Computed values

Within r²SCAN, FeZnGa2 [P42/mnm] is found to have a V/N of 16 Å3/atom. Bi2Ti2O7 [Cc] was studied in r2SCANh, where its E_f equals -2.4 eV/atom. Ni5O8 [P2/m] was studied in r2SCAN+U, where its Debye-averaged speed of sound equals 3.32 km/s, its longitudinal sound velocity along the fastest direction equals 8.16 km/s, its minimum sound velocity over all directions equals 1.90 km/s, its polycrystalline acoustic impedance equals 28.9 MRayl and its Cahill's glass limit of the phonon thermal conductivity at room temperature equals 1.22 W/mK. Within r2SCAN, for the best-conducting or the mean polarisation, Rb7Na6Cu30Au14 [P4/mmm] (wavelength: 633, thickness: 10) is found to have a lowest plasmon resonance energy (max-conductivity or avg. polarization) of 1.62 eV. Within r2SCAN+U, SrV2O4 [P21/c] is found to have a V/N of 11 Å3/atom. W2PN [P-6m2] was studied in r²SCAN, where its V/N equals 12 Å3/atom. NaH [F-43m] was studied in HSE, where its highest Γ-point phonon frequency without LO–TO splitting (HSE06) equals 614 cm-1, its HSE06 Raman efficiency of the most intense line above 50 cm⁻¹ equals 80.6 10⁻⁹ per cm and steradian, its HSE06-calculated total Raman efficiency S_tot for shifts above 50 cm⁻¹ without LO lines equals 80.6 10⁻⁹ per cm and steradian, its integrated intensity of the strongest Raman mode normalized to the total spectral area, calculated with HSE06 equals 100 % and its position of the strongest Raman peak (HSE06) equals 614 cm-1. When NaH (Fm-3m) is measured, the highest zone-centre phonon is 500.3 cm⁻¹ (powder, zone-centre TO phonon). Within r²SCAN, Fe3Al2Si3 [P-4n2] is found to have a largest atomic magnetic moment of 1.19 μ_B and a net magnetization of 0.00 T. a (312)-oriented Pt5SeS4 surface [P42/m] was studied in r²SCAN, where its specific surface energy equals 1.1 J/m2. CaMgCoH6 [F-43m] was studied in r²SCAN, where its largest atomic magnetic moment equals 0.46 μ_B, its net magnetization equals 0.00 T, its Fermi-level spin polarization magnitude equals 0.00 % and its energetic preference for ferromagnetism over the lowest-lying alternative ordering equals -13 meV per magnetic atom. Sn2TeI2 [R-3m] (wavelength: 630, thickness: 500, diameter: 5, bias: 0, gap: HSE06, bands: semilocal) was studied in AMSET (on r2SCAN's bands), where its electron mobility (μe) in the PD equals 58.0 cm² V⁻¹ s⁻¹ and its μh (photodiode) equals 62.3 cm² V⁻¹ s⁻¹. Within HSE, LaGa2AlN4 [P3121] is found to have a computed smallest direct band-gap energy Eg,dir of 3.08 eV. Within DFT-LDA, the (100) surface of PtSbSe [P213] is found to have a workfunction of 4.9 eV. P2S3 [P2/c] was studied in r2SCAN+rVV10, where its E_f equals -0.2 eV/atom. In experiments on P2S3 (phase not stated), the formation enthalpy is -19.2 kcal/mol (298 K). KTl5O3 [P31m] was studied in HSE, where its hole density-of-states effective mass (HSE06) equals 2.53 m_e, its HSE06 electron DOS mass equals 0.30 m_e, its p-type Fermi surface complexity factor calculated with the HSE06 hybrid functional equals 7.4, its smallest principal hole effective mass (HSE06) equals 0.43 m_e, its HSE06 hole effective mass along the heaviest direction equals 0.91 m_e and its HSE06 minimum direct VB1–VB2 splitting near the VBM equals 0.12 eV. SrHfGeO5 [C2/c] was studied in r²SCAN, where its V/N equals 14 Å3/atom. MgCd2ZnSb4 [P21] (temperature: 300) was studied in Boltzmann equation in r2SCAN, where its average κL at room temperature (BTE, r2SCAN) equals 1.18 W/mK, its κ_lat along the lowest-conductivity axis (T = 300 K, BTE, r²SCAN) equals 1.03 W/mK, its ratio of κL in the most conductive direction to that in the least conductive at room temperature (Boltzmann transport, r²SCAN) equals 1.27, its mean relative phonon linewidth at room temperature (BTE, r2SCAN) equals 4.04 % and its proportion of κL due to wave-like phonon tunnelling at room temperature (Boltzmann equation, r2SCAN) equals 10.54 %. CuVF4 [P21/c] was studied in HSE, where its computed smallest direct band-gap energy Eg,dir equals 0.23 eV. HgGe2Si20P6H6 [R-3] was studied in HSE, where its computed smallest direct band-gap energy Eg,dir equals 2.22 eV. nowackiite (Cu6Zn3As4S12) was studied in r2SCAN+rVV10, where its E_f equals -0.4 eV/atom. a (10-10)-oriented MoTe3O9 surface [P31c] was studied in GGA-PBEsol, where its ionization potential (IP) equals 6.8 eV. Within r²SCAN, Dy3Cu3Sb4 [I-43d] (remark: 4f moments left out) is found to have a net magnetization of 0.0 μB per atom. CsPbH3 [R3m] was studied in r²SCAN, where its E_f equals -0.1 eV/atom. Within r2SCAN+U, Ni2Cr2Ge2O9 [P-3c1] is found to have an E_f of -1.9 eV/atom. Within r2SCAN+rVV10, Ba4AgHgSnSb [R3m] is found to have a shear modulus G of 19 GPa and a Young's modulus E of 46 GPa. Within r²SCAN, VRhB3 [Cmcm] is found to have a mass per unit volume of 7.19 g/cc, a decomposition energy ΔEd (compound minus competing phases) of 48 meV per atom, a cohesive energy of 6.33 eV/atom and a D(EF) of 0.30 per eV per atom. CaN4 [Pnma] was studied in GGA-PBEsol, where its mass per unit volume equals 2.63 g/cc, its decomposition energy ΔEd (compound minus competing phases) equals 81 meV per atom and its D(EF) equals 0.56 per eV per atom. Within r2SCAN+rVV10, a (20-21)-oriented Rh3InBi2 surface [P-6m2] is found to have a specific surface energy of 1.2 J/m2. Within HSE06+D3, NbWReS6 [P1] is found to have a computed smallest direct band-gap energy Eg,dir of 1.36 eV, a mass per unit volume of 7.16 g/cc and a decomposition energy ΔEd (compound minus competing phases) of -14 meV per atom. LiMg11HgAu5Al6O24 [P-1] (gap: HSE06, wavelength: 589, thickness: 500) was studied in HSE06 (with r2SCAN's spin-orbit coupling added), where its computed band gap including spin-orbit coupling equals 2.00 eV and its computed lowest direct gap minus fundamental gap (SOC included) equals 0.18 eV. Within Meep, on r2SCAN, Mn4BeB3 [Imm2] is found to have a dense L/S contrast of the mask of 96.3 % and a mask's best-focus shift between two pitches of 6.2 nm. Within r2SCAN+U, MnPdO4 [Fdd2] is found to have a mass per unit volume of 6.35 g/cc.